tetragonal Na₂AlH₅ (space group P4/mmm, no. 123) was studied in DFT-r2SCAN, where its mean electron effective mass equals 0.45 electron masses.
Within DFT-r2SCAN, tetragonal LiAgWO₄ (space group I4̄, no. 82) is found to have a mean electron effective mass of 0.72 electron masses.
Zr2TaS5Te (space group Cm) (+1% biaxial strain in the (001) plane) was studied in vdW-DF2, where its density of states within about 0.2 eV of the Fermi level equals 0.435 states/eV per atom.
Within DFT-r2SCAN, tetragonal TaTcIrAl (space group P4₂/mmc, no. 131) is found to have a density of 13.90 g/cm³ and a mean distance to the nearest neighbour of 2.684 Å.
Within DFT-HSE06, orthorhombic CrAsSiO (space group Pmmn, no. 59) (↑↑ spin arrangement) is found to have a net magnetic moment of 0.98 μB per atom.
tetragonal MnRu₂PtNi₄ (space group P4/mmm, no. 123) was studied in DFT (LDA), where its density of states within about 0.2 eV of the Fermi level equals 1.430 states/eV per atom, its spin polarisation near the Fermi level equals 11.86 %, its shear modulus (Hill average) equals 123.0 GPa, its Young's modulus (Hill average) equals 320.9 GPa, its elastic constant C11 equals 395.0 GPa and its elastic constant C12 equals 214.3 GPa.
rhombohedral Ti₃CrC₄ (space group R3̄m, no. 166) was studied in DFT-PBEsol, where its computed band gap equals 0.00 eV.
trigonal HfTi₂SnS₈ (space group P3m1, no. 156) was studied in HSE06+D3, where its mean electron effective mass equals 0.91 electron masses.
Within DFT-r2SCAN, FePtNi14 (space group Amm2) (-0.75% biaxial strain in the (100) plane) is found to have a density of states within about 0.4 eV of the Fermi level of 1.036 states/eV per atom, a spin polarisation near the Fermi level of -73.19 %, a largest spin moment on one atom of 3.188 μB, an energy relative to the unstrained cell of 1.878 meV/atom and a mean in-plane stress, positive in tension of -3.541 GPa.
Within PET-OMat-S (machine-learned potential), Ta3NbFe4Co4Ga4 (space group P-43m) (+1.5% biaxial strain in the (111) plane) is found to have a volume of 13.3 Å³ per atom.
Within RS-DDH, CH4N2O (space group P21212) is found to have a computed smallest direct gap of 9.079 eV.
Within MS-PBEl, Cs2ScI5 (space group P4/mmm) (+1.5% uniaxial strain along [001], other dimensions held) (remark: doubtful) is found to have a hole mass (harmonic mean over directions) of 1.261 m_e.
Within DFT (LDA), orthorhombic antimony(III) hydride (SbH₃) (space group Ama2, no. 40) is found to have a volume of 14.7 Å³ per atom.
Within HSE06+BSE, tetragonal Y₂SeO₆ (space group I4̄2m, no. 121) (-1% isotropic strain within the (110) plane) is found to have a binding energy of the lowest direct exciton of 1.375 eV and a refractive index at 589 nm with excitons of 1.975.
monoclinic MgCr₂Cl₆ (space group C2/m, no. 12) was studied in DFT (LDA) (remark: doubtful: it includes the strain energy of another functional's geometry), where its formation energy equals -1.42 eV per atom.
Within DFT-r2SCAN, tetragonal Hf₄Ru₅Ga (space group P4/mmm, no. 123) is found to have an elastic constant C33 of 409.6 GPa, an elastic constant C44 of 83.04 GPa, a Poisson's ratio (Hill average) of 0.285, a longitudinal speed of sound in a polycrystal of 5.174 km/s, a transverse speed of sound in a polycrystal of 2.837 km/s and an elastic Debye temperature of 372.1 K.
Within HSE12s+SOC, orthorhombic Au₅Al₃ (space group Cmmm, no. 65) is found to have a computed band gap of 0.00 eV.
Within DFT-PBEsol, orthorhombic Fe₂Ni (space group Immm, no. 71) is found to have a bulk modulus of 202 GPa. Experiment gives Fe2Ni (alloy, Fm-3m) a bulk modulus of 101.6 GPa (298 K, adiabatic).
HfZr4Zn5 (space group P4/mmm) (+1.6% uniaxial strain along [100], other dimensions held) was studied in vdW-DF, where its computed band gap equals 0.00 eV.
Within revTPSS, CdO (space group Fm-3m) (-1% biaxial strain in the (001) plane) is found to have a density of states within about 0.2 eV of the Fermi level of 0.197 states/eV per atom, a mean Fermi velocity of 2.251 10⁵ m/s, an energy relative to the unstrained cell of 1.966 meV/atom and a mean in-plane stress, positive in tension of -2.488 GPa.
trigonal PtAg₃Au₃In₅ (space group P3m1, no. 156) was studied in N12, where its volume equals 21.5 Å³ per atom.
tetragonal Co₂Ir (space group I4/mcm, no. 140) was studied in MS-PBEl (remark: doubtful: it includes the strain energy of another functional's geometry), where its formation energy equals 0.39 eV per atom.
Within DFT-r2SCAN, trigonal Ti₃Pt₂NiSi₃ (space group P3m1, no. 156) (-1% uniaxial strain parallel to [112̄0]) is found to have a mean transverse strain of 0.298 %.
Within DFT-PBEsol, monoclinic Sn₃Ge₂Si₇ (space group Cm, no. 8) (+1.2% uniaxial strain parallel to [001]) is found to have a density of states within about 0.4 eV of the Fermi level of 0.140 states/eV per atom, an energy relative to the unstrained cell of 0.757 meV/atom and a uniaxial stress, positive in tension of 0.795 GPa.